{"formula": "InAlSb2", "sg": "P-4m2, #115", "xc": "DFT-PBE", "softest optical mode frequency at q = 0 (negative if unstable) [1/cm]": 51.84}
{"formula": "Cs2MnCoI6", "sg": "P-3m1", "xc": "PET-OMat-S (machine-learned potential)", "softest optical mode frequency at q = 0 (negative if unstable) [1/cm]": 18.97}
{"formula": "SnGeO4", "sg": "Cmmm, #65", "xc": "PET-MAD-S 1.6 (machine-learned potential)", "softest optical mode frequency at q = 0 (negative if unstable) [1/cm]": 136.1}
{"formula": "TiN (titanium mononitride)", "case": "+1.5% uniaxial strain along [111], other dimensions held", "xc": "DFT-PBEsol", "softest optical mode frequency at q = 0 (negative if unstable) [1/cm]": 515.5}
{"formula": "rutile stannic oxide", "case": "+2.4% shear strain between [100] and [001]", "xc": "rigid-ion Morse (force field)", "softest optical mode frequency at q = 0 (negative if unstable) [1/cm]": 171.0}
{"formula": "TiO2 (titania)", "sg": "P3221, #154", "measured": "TiO2 (P42/mnm): electronic permittivity = 6.34 (average over crystal directions); TiO2 (anatase, I41/amd): refractive index = 2.55 (powder); TiO2 (rutile, P42/mnm): size of the birefringence = 0.287 (visible)", "xc": "DFT-PBEsol", "softest optical mode frequency at q = 0 (negative if unstable) [1/cm]": 16.91, "orientationally averaged electronic relative permittivity ε_r,∞": 3.664, "isotropically averaged refractive index n(λ → ∞)": 1.914, "refractive index difference n_e − n_o": 0.036}
{"formula": "HfZr2S6", "sg": "P-3m1", "xc": "MACE-MPA-0 (machine-learned potential)", "softest optical mode frequency at q = 0 (negative if unstable) [1/cm]": 42.39}
{"formula": "HfGeSi4N8", "sg": "Pm, #6", "xc": "PET-OMat-S (machine-learned potential)", "softest optical mode frequency at q = 0 (negative if unstable) [1/cm]": 64.87}
{"formula": "InGaN2", "sg": "P3m1, #156", "xc": "PBE+D3(BJ)", "softest optical mode frequency at q = 0 (negative if unstable) [1/cm]": 132.1}
{"formula": "zinc-blende InAs", "sg": "F-43m", "case": "-2% biaxial strain in the (001) plane", "xc": "DFT-PBE", "softest optical mode frequency at q = 0 (negative if unstable) [1/cm]": 205.4}
{"formula": "Ba2PbGeO6", "sg": "P4/mmm, #123", "xc": "MACE-MPA-0 (machine-learned potential)", "softest optical mode frequency at q = 0 (negative if unstable) [1/cm]": -263.9}
{"formula": "GaScB2N4", "sg": "Cm, #8", "xc": "DFT-PBEsol", "softest optical mode frequency at q = 0 (negative if unstable) [1/cm]": 135.3, "orientationally averaged electronic relative permittivity ε_r,∞": 6.721, "isotropically averaged refractive index n(λ → ∞)": 2.592}
{"formula": "InB2N3", "sg": "Cmc21, #36", "case": "+0.75% biaxial strain in the (100) plane", "xc": "PET-OMAD-S (machine-learned potential)", "softest optical mode frequency at q = 0 (negative if unstable) [1/cm]": 12.77}
{"formula": "Fe2RuPd2Ni3", "sg": "Pmm2, #25", "xc": "PET-OMat-S (machine-learned potential)", "softest optical mode frequency at q = 0 (negative if unstable) [1/cm]": 119.8}
{"formula": "2H-WSSe", "case": "+1% biaxial strain in the (0001) plane", "xc": "r2SCAN+D3(BJ)", "softest optical mode frequency at q = 0 (negative if unstable) [1/cm]": 23.98}
{"formula": "Sn2SSe", "sg": "P4/mmm", "case": "+0.8% uniaxial strain along [100]", "xc": "DFT (r2SCAN)", "softest optical mode frequency at q = 0 (negative if unstable) [1/cm]": -120.1}